First-principles data

Formula, Symmetry, Case, Method, Remark, Result, observed
an isolated pair of neutral Si and Ca atoms, -, "lowest electronic state found, relative to the separate atoms", scalar-relativistic Hartree-Fock, not checked against measurements, interaction energy at a separation of 0.45 Å 903.2 eV; interaction energy at a separation of 0.5 Å 673.1 eV; interaction energy at a separation of 0.6 Å 404.7 eV; interaction energy at a separation of 0.7 Å 265.8 eV; interaction energy at a separation of 0.8 Å 183.8 eV; interaction energy at a separation of 0.9 Å 126.8 eV, -
4H-CSi, P63mc, interstitial W atom (W_i), r2SCAN with HSE06 band edges, "a lower state may be missing; spin-orbit coupling matters here, and is left out; less sure for a partly filled d or f shell; an unsure finite-size correction; the host's gap may be too narrow", triple donor level (2+/3+) above Ev 0.71 eV; triple donor level (2+/3+) below Ec 2.43 eV, -
otherwise adsorbate-free GaN(11-20) surface, -, "reaction NH3(g) + C2H5* → NH2* + C2H6(g) (exchange with a surface group; the molecule's H atom bonds to the surface group's C atom, and the rest of the molecule stays on the surface) at a surface Ga atom, neighbouring N atom carrying H, lateral cell area 1.14 nm²", rev-vdW-DF2//r2SCAN+rVV10, not checked against measurements, "adsorption energy prior to reaction, negative for binding -1.31 eV; energy change on going from the separated reactants to the separated products -0.51 eV; reaction energy from separated reactants to adsorbed products, before desorption -0.80 eV; desorption energy of the volatile product 0.29 eV", -
the gas-phase dissociative electron attachment e⁻ + CH2tBu → tBu⁻ + CH2, -, parent molecule: neopentyl radical, ωB97M-V//ωB97X-D3(BJ), not checked against measurements, reaction threshold energy from thermochemistry at 0 K 4.16 eV, -
Al, Fm-3m, Ir on Al's site, DFT (r2SCAN), the same calculation in PBEsol missed its lab check, relaxation volume -7.8 Å³; rate of change of formation energy with (111) in-plane biaxial tensile strain 53 meV/%; strain derivative of the defect formation energy under uniaxial tension along [100] 15 meV/%, -
gas-phase reaction Hf(N(CH3)2)3Cp → HfH(N(CH3)2)2Cp + CH3NCH2, -, -, RPBE//PBE0-D3(BJ), not checked against measurements, molar reaction enthalpy at 298 K 129.0 kJ/mol, -
CH3CHC adsorbed on Si-terminated TaSi2(10-12), -, -, optB88-vdW//rev-vdW-DF2, the same calculation in rev-vdW-DF2 missed its lab check, formation energy referenced to gas-phase CH4 and H2 2.24 eV, -
amorphous In-Ga-Zn oxide (In:Ga:Zn = 1:1:4), -, "O atom (bonded to 1 In and 2 Zn at 1.90 to 2.07 Å), defect-free, quenched sample 4", r2SCAN with semicore states, such values missed their lab check; a learned potential made the glass, ¹⁷O NMR quadrupolar coupling parameter C_Q 4.75 MHz, -
graphite (C), P63/mmc, -, rev-vdW-DF2, -, volume per atom 8.8 A^3/atom, volume = 8.82 Å³/atom (diffraction)
H loss from SiHBr2* to give SiBr2* and H* on the Si-terminated (10-11) facet of hexagonal-phase MoSi2, -, -, RPBE//rev-vdW-DF2, "the surface itself rearranges; no saddle, as the path falls straight to the products; the top lies below the separated reactants or products", E_max(proposed path) − E(adsorbed reactant) -0.20 eV, -
Ti(CH3)(ads) → Ti(CH2)(ads) + H(ads) on Al-terminated γ-TiAl(110), -, -, harmonic transition-state theory on RPBE//rev-vdW-DF2, "may include the slab's own magnetism; the barrier may be too low, as DFT didn't follow the whole path", log₁₀ of the forward rate constant kf (s⁻¹) at 200 °C 4.8; log₁₀ of the forward rate constant kf (s⁻¹) at 300 °C 6.2; log₁₀ of the forward rate constant kf (s⁻¹) at 400 °C 7.2, -
GaInO4Zn, P2/m, "Sn-vacancy pair (Sn_In–Va_Zn), Ga and Zn ordered in rows, charge 0, spin 1/2, on the In site with 6 O at a mean 2.19 Å, about C1 symmetry, nucleus: Sn with 6 O at 2.02 to 2.15 Å, part of the defect, 4.66 Å from the atom with the most spin", hybrid DFT (HSE06), this charge is never the stable one, local spin population from Voronoi analysis 0.000 electrons, -
Mo(110) (clean surface), -, "surface Mo atom (bonded to 10 Mo, and to W and Cl of the adsorbate; level with the adsorbate-free surface's top heavy atom; one of 2 alike) beside the adsorbed product of the step WCl5 → WCl4* + Cl*, at a coverage of 0.89/nm²", r2SCAN ΔSCF on r2SCAN+rVV10 geometries, "its lab check passed, but had no case like this; the product may have lower forms", molybdenum 3d5/2 electron binding energy below the Fermi level after calibration against a single experimental peak 227.67 eV; Mo 3d5/2 binding energy shift relative to the substrate peak -0.23 eV; initial-state Mo 3d5/2 chemical shift referenced to the substrate signal -0.25 eV; Mo 3d5/2 final-state shift vs. the substrate line 0.02 eV, -
bare W(100), -, "one impact of a neutral 8 eV He atom, incident along the normal, on a line that passes 0.90 Å from W at the top and 1.31 Å from W 1.5 Å below the top, slab at 0 K, depths below the host's highest atom, negative above it", r2SCAN molecular dynamics, "one trajectory, not a mean", distance between the projectile and the closest atom at time 0.7 fs 3.49 Å; distance between the projectile and the closest atom at time 4 fs 2.87 Å; distance between the projectile and the closest atom at time 7.3 fs 2.26 Å; distance between the projectile and the closest atom at time 10.8 fs 1.68 Å; distance between the projectile and the closest atom at time 14.7 fs 1.32 Å; distance between the projectile and the closest atom at time 15.5 fs 1.35 Å, -
gas-phase electron-impact dissociative ionization SeO2(OH) + e⁻ → O⁺ + SeO(OH) + 2e⁻, -, -, ωB97M-V//ωB97X-D3(BJ), not checked against measurements, reaction threshold energy from thermochemistry at 0 K 16.22 eV, -
gas-phase dissociative ionization e⁻ + Si(allyl)(OMe)3 → Si(allyl)(OMe)2 + OCH3⁺ (rearranged) + 2 e⁻, -, -, ωB97M-V//ωB97X-D3(BJ), not checked against measurements, reaction threshold energy from thermochemistry at 0 K 12.19 eV, -
barium-doped tetragonal HfO2 (space group P42/nmc) with Ba on 3.12% of its cation sites and compensating vacancies on 1.56% of its O sites, -, "εxx = εyy = 0% referred to the polar phase's (111) plane, this phase's own lowest-energy orientation, one SQS realization, Hf31BaO63", HSE06 on r2SCAN+rVV10 geometries, "not checked against measurements; the tetragonal cell is distorted, and is tetragonal only on average", "HOMO offset relative to the polar Pca2_1 film, with levels aligned at the anions -0.02 eV; conduction-band offset relative to the polar Pca21 film (anion-aligned) 0.36 eV", -
Ti-doped polar orthorhombic ZrO2 (Pca2₁) with Ti on 6.25% of cation sites, -, "εxx = εyy = -3% referred to the polar phase's (001) plane, this phase's own lowest-energy orientation, one SQS realization, Zr30Ti2O64", r2SCAN+rVV10, -, cell volume per cation 33.16 Å³; mean in-plane stress (tensile positive) -4.3 GPa, -
amorphous Ga-Zn oxide (Ga:Zn = 1:5), -, "Zn atom (bonded to 4 O; 2.78 Å from the defect) at interstitial H (charge -1; as H on metal; nearest metals Zn at 1.6 Å, Zn at 1.7 Å, Zn at 2.2 Å, Zn at 2.8 Å and Zn at 3.2 Å)", DFT (r2SCAN), "such values missed their lab check; a learned potential made the glass; usually not the lowest form at this charge; includes a lasting rearrangement of the glass; the sign means little, as η is near 1", ⁶⁷Zn NMR quadrupolar coupling parameter C_Q 21.0 MHz; asymmetry parameter η of the electric field gradient tensor 0.90, -
gas-phase reaction Cu(nacnac)(py) → Cu(nacnac) + pyridine, -, "nacnac: N,N'-dimethyl-2,4-pentanediiminato, py: pyridine", a collision-limit estimate on PBE0-D3(BJ), not checked against measurements, common logarithm of an upper bound on the high-pressure-limit rate constant in s⁻¹ at 200 °C 8.0; common logarithm of an upper bound on the high-pressure-limit rate constant in s⁻¹ at 300 °C 9.8; common logarithm of an upper bound on the high-pressure-limit rate constant in s⁻¹ at 400 °C 11.1, -
"Lu-doped m-Hf0.5Zr0.5O2 (P21/c), 6.25 cat% Lu, with 1.56% compensating O vacancies", -, "εxx = εyy = 0% referred to the polar phase's (111) plane, this phase's own lowest-energy orientation, one SQS realization, Hf15Zr15Lu2O63", r2SCAN+rVV10, not checked against measurements; the monoclinic phase is strongly distorted, theoretical band gap Eg (counting any defect levels) 4.10 eV, -
H2PO4⁻-induced splitting of Si(OSiH3)F2-OSiH3 (SiO2 model cluster) at its Si–O bond under aqueous conditions, -, "with 3 extra explicit water molecules and 1 M etchant, via an associative route", PBE0-D3(BJ)/SMD//B3LYP-D4, this method missed its lab check, Δ‡G at 25 °C (greatest increase from the reactants or any preceding local minimum) 46.5 kJ/mol; lg(k/s⁻¹) per bond from Eyring theory at 25 °C and c(etchant) = 1 mol/L 4.6, -
"HfO2(-111) (monoclinic, fluorinated surface, 18.3 F/nm²)", -, "ligand transfer F* + SiCl4 → Cl* + SiFCl3, which hands Cl to a top Hf atom (originally bonded to 5 F and 3 O; already with 1 Cl in place of as many F), 1.31 nm² supercell", r2SCAN+rVV10, "the starting surface has a lower form; the surface is metastable, as it has a lower form", product-state length of the new Cl-Hf bond 2.37 Å, -
(10-10)-oriented 180° domain wall in Al0.917Yb0.083N with the wurtzite structure, -, "zigzag IDB*, single disorder realization, 216 sites", LDA on r2SCAN+rVV10 geometries, not checked against measurements, domain-wall energy 207 mJ/m²; average domain wall migration barrier per unit area for a one-step advance of a flat wall 503 mJ/m², -
amorphous Ga-Zn-O with Ga:Zn = 1:2, -, hydroxyl's O at interstitial H (charge -1; with two electrons trapped on metals), HSE06 on r2SCAN geometries, such values missed their lab check; a learned potential made the glass; some sites may ionize in a larger cell; some sites include a lasting rearrangement of the glass; most sites are probably less stable than at charge +1, "absolute value of C_Q(¹⁷O), averaged over 8 sites 5.74 MHz; minimum magnitude of the ¹⁷O quadrupolar coupling constant C_Q over 8 sites 2.99 MHz; unsigned ¹⁷O QCC (C_Q), max. over 8 sites 6.72 MHz; 1σ dispersion in the magnitude of C_Q (e²qQ/h) for ¹⁷O over 8 sites 1.18 MHz", -
gas-phase dissociative ionization e⁻ + WCl5(NHMe2) → WCl4(NHMe2) + Cl⁺ + 2 e⁻, -, -, PBE0-D3(BJ)//ωB97X-D3(BJ), not checked against measurements, reaction threshold energy from thermochemistry at 0 K 15.72 eV, -
gaseous W(NO), -, name: nitrosyltungsten, B2GP-PLYP-D3(BJ)//ωB97X-D3(BJ), "the doublet is spin-contaminated, so the true gap may differ much; a ground state's spin is unsure", doublet-state electronic energy with respect to the quartet state 0.08 eV, -
amorphous Al2O3 with 7.2 OH/nm², -, "tricarbonyl(cycloheptatriene)molybdenum adsorbed on a full inhibitor layer of acetylacetone (enol) (bound by Hacac + OH* → C5H7O2* + H2O; 3.6 per nm²), less one molecule per cell,, surface cell area 1.11 nm²", HSE06-D3(BJ)//r2SCAN+rVV10, not checked against measurements; one patch of a glass that a learned potential made; the slab has a lower form, "adsorption energy of the intact molecule, negative when bound -0.73 eV", -
the gas-phase dissociative electron attachment e⁻ + ZrF4(NCMe) → ZrF4⁻ + MeCN, -, NCMe: acetonitrile, B2GP-PLYP-D3(BJ)//ωB97X-D3(BJ), not checked against measurements, reaction threshold energy from thermochemistry at 0 K 0.26 eV, -
YOsB2, Pnma, "r2SCAN structure, axes b < a < c", r2SCAN + SOC + Boltzmann transport with a constant mean free path, not checked against measurements, "transverse orbital magnetoresistance Δρ/ρ at Bλ = 100 T nm (averaged over three axes) 2.5 %; transverse orbital magnetoresistance Δρ/ρ at Bλ = 1000 T nm (averaged over three axes) 84 %; longitudinal orbital magnetoresistance Δρ/ρ at Bℓ = 100 T nm, averaged over three axes 0.62 %; longitudinal orbital magnetoresistance Δρ/ρ at Bℓ = 1000 T nm, averaged over three axes 9.5 %", -
gas-phase negative ion formation via e⁻ + HfOF2 → HfF2 + O⁻, -, -, B2GP-PLYP-D3(BJ)//ωB97X-D3(BJ), not checked against measurements; the spin-orbit correction may lower a closed shell slightly too much, reaction threshold energy from thermochemistry at 0 K 5.54 eV, -
diamond cubic Si, Fd-3m, "substitutional vanadium atom, charge -1, spin 1, about Td symmetry, nucleus: Si with 4 Si at 2.35 to 2.36 Å, 5.95 Å from the atom with the most spin, mean of 12 alike", hybrid DFT (HSE06), the isotropic part lacks core polarization, smallest-magnitude principal value of the ²⁹Si hyperfine tensor 2.21 MHz; ²⁹Si A-tensor principal component of second-largest magnitude 2.30 MHz; ²⁹Si HF tensor principal value Aii (largest in magnitude) 2.86 MHz, -